Computed values

TiTa2VS8 (space group P2/m)
functional: BEEF-vdW
volume: 20.9 Å³ per atom

orthorhombic tungsten disilicide (space group Pnma, no. 62), (001)-plane biaxial strain: -1.6%
functional: PET-OMat-S (machine-learned potential)
volume: 14.0 Å³ per atom
experiment: unstrained WSi2 (I4/mmm): volume = 13.48 Å³/atom (diffraction)

monoclinic Na6HgSn2 (space group C2/m, no. 12)
functional: DFT-PBEsol
volume: 28.3 Å³ per atom

tetragonal Sr4PbTe5 (space group I4/mmm, no. 139)
functional: DFT (LDA)
volume: 34.5 Å³ per atom

monoclinic ordered Sn0.5Ge0.5Se0.125S0.125Te0.75 (space group Pm, no. 6), (001)-plane biaxial strain: +1%
functional: hybrid DFT (HSE06)
volume: 28.7 Å³ per atom

tetragonal La2HfScGa4 (space group P4/mmm, no. 123)
functional: PET-OMAD-S (machine-learned potential)
volume: 21.3 Å³ per atom

Ta2GaC MAX phase (space group P6_3/mmc, no. 194), (0001)-plane biaxial strain: +2%
functional: PET-MAD-S 1.6 (machine-learned potential)
volume: 14.4 Å³ per atom

rhombohedral Ag2TeCl6 (space group R-3, no. 148), R-3 ordered phase, 67% dissimilar pairs
functional: r²SCAN+D3(BJ)
volume: 25.0 Å³ per atom